Computed values

formula, space group, system, experiment, method, remark, result
Sn2Ge3Se2Te3, "R-3m, rhombohedral", -, -, PET-OMat-S (machine-learned potential), -, isotropic shear modulus μ (Hill approximation) 26.26 GPa; polycrystalline Young's modulus (Hill) 66.10 GPa; C11 76.97 GPa; C12 23.78 GPa; C13 35.42 GPa; C33 67.89 GPa
Ba3NiRu2Ir3As6, "F222, orthorhombic", +2.4% isotropic strain within the (100) plane, -, SOGGA, -, N(E) within ~0.4 eV of EF 0.616 states/eV per atom
TaNO, C2/m, +0.8% biaxial strain in the (100) plane, "unstrained TaNO (C2/m): band gap 2.03 eV (powder, optical)", DFT-HSE06, -, theoretical bandgap 3.3 eV
Fe6GaTl, "P4/mmm, tetragonal", -0.75% isotropic strain within the (001) plane, -, CHGNet 0.3.0 (machine-learned potential), doubtful: it relaxed to a cell whose proportions differ from the given one's by over 8%, strain energy Es 0.225 meV per atom; mean in-plane stress σ∥ (positive = tensile) -0.361 GPa
BaSrSn4O6, "Amm2, orthorhombic", -, -, DSH, -, theoretical smallest direct gap 1.583 eV
TiHf2S2Se4, P3m1, at 0.5 GPa, -, DFT-HSE06, -, theoretical bandgap 0.6 eV
Ag2AlGaS2Te2, "C2, monoclinic", -, -, PET-MAD-S 1.6 (machine-learned potential), -, average volume per atom 26 Å³ per atom
Sc2Au2Zn3, "C2/m, monoclinic", -, -, r2SCAN-L, -, N(E) within ~0.2 eV of EF 0.540 states/eV per atom
SrBr2 (strontium dibromide), "R-3m, rhombohedral", -, -, DFT-r2SCAN, -, electron effective mass m* 0.35 mₑ
Mg3LaZr2, "P4/mmm, tetragonal", -, -, BEEF-vdW, -, average volume per atom 25 Å³ per atom
VSi3C4, "R3m, rhombohedral", -, -, PBEsol+DMFT, -, largest long-lived d-shell local moment in the paramagnetic state 0.320 μB; largest unscreened (instantaneous) d-shell local moment 1.702 μB; m*/m_band 1.241
Zr4NiCu, I422, -, -, DFT-PBEsol, -, average volume per atom 18 Å³ per atom
LaFeCN, P4/nmm, at 20 GPa, -, DFT-PBEsol, -, N(E) within ~0.2 eV of EF 0.388 states/eV per atom
MgZrAu, "P4/nmm, tetragonal", -, -, EAM (force field), -, "C44 46.49 GPa; Poisson's ratio νH in the Hill approximation 0.391; speed of sound (longitudinal, polycrystalline) 3.402 km s⁻¹; polycrystalline transverse sound velocity 1.441 km s⁻¹; θD from the mean sound velocity 175.2 K"
InSiTe3, "P-31m, trigonal", -0.5% isotropic strain within the (0001) plane, -, HSE06+D3, -, unit cell dimension a 7.014 Å; lattice parameter c 7.322 Å; density ρ 5.596 g cm⁻³; avg. NN distance rNN 2.557 Å; minimum first-shell distance around Te 2.497 Å; d_max from Te to its first coordination shell 2.497 Å
SrCaS2O8, "R-3, rhombohedral", +0.8% [0001] uniaxial strain, -, WC, -, harmonic average of the effective mass of holes over crystal directions 2.715 mₑ
Fe3Co4Si, "P4/mmm, tetragonal", -, -, DFT-r2SCAN, -, unit cell dimension a 3.987 Å; lattice parameter c 5.638 Å; density ρ 7.994 g cm⁻³; avg. NN distance rNN 2.439 Å
Hf2Zr2Se7Te, "Cm, monoclinic", under 3 GPa, -, r2SCAN+D3(BJ), -, unit cell dimension a 24.92 Å; lattice parameter b 3.729 Å; lattice parameter c 6.471 Å; density ρ 6.974 g cm⁻³; avg. NN distance rNN 2.665 Å; minimum first-shell distance around Zr 2.648 Å
Co4PdPt3, Cm, +2.25% shear strain between [100] and [010], -, PET-OMat-S (machine-learned potential), -, shear stress σs 1.574 GPa
Zr2Nb2Si3, C2/m, -, -, DFT-HSE06, -, average volume per atom 18 Å³ per atom
InGa2Al2P5, "I-4m2, tetragonal", -1.5% isotropic strain within the (001) plane, -, DFT-PBEsol, -, average volume per atom 21 Å³ per atom
LiBGeO4, I-4, -0.5% biaxial strain in the (110) plane, -, GW (G0W0@PBE), -, theoretical smallest direct gap 7.802 eV
NiAs-type baria, "P6_3/mmc, hexagonal", -, "BaO (rock salt, Fm-3m): refractive index 1.93", DFT (LDA), -, strong optical absorption onset E_onset at 10 μm⁻¹ 3.622 eV; reflectance at 589 nm 16.12 %; real refractive index (589 nm) 2.342; extinction coefficient κ (λ = 589 nm) 0.000; real refractive index (193 nm) 2.195; extinction coefficient κ (λ = 193 nm) 1.454
Pb2ZrSnO6, "Pmm2, orthorhombic", -1% isotropic strain within the (001) plane, -, DFT-r2SCAN, -, average volume per atom 14 Å³ per atom
TiCr2VC2, "P6_3/mmc, hexagonal", -, -, PET-OMat-S (machine-learned potential), -, lowest zone-center optical phonon frequency (negative if imaginary) -88.80 cm⁻¹
YTaBi2O8, "Imm2, orthorhombic", -, -, DFT-PBEsol, -, ΔHf -2.1 eV atom⁻¹
CsHgAlP2, "C2/m, monoclinic", -, -, DFT-PBEsol, -, electron effective mass m* 0.22 mₑ
CsGeSbI6, "P-31c, trigonal", -, -, DFT-PBEsol, -, ΔHf -0.8 eV atom⁻¹
Mn4NiAl5, "P4/mmm, tetragonal", -, -, DFT-r2SCAN, -, ΔHf -0.4 eV atom⁻¹
VTi2Si3C6, "P3m1, trigonal", -, -, r2SCAN+rVV10, -, average volume per atom 11 Å³ per atom
Ga4TeSe3, Cm, +1.6% uniaxial strain along [010], -, PET-OMat-S+D3(BJ) (machine-learned potential), -, average volume per atom 26 Å³ per atom
Mn2Fe5Al, I4/mmm, -, -, HSE12, doubtful: it relaxed to a cell whose proportions differ from the given one's by over 8%, net magnetization 2.9 μ_B/atom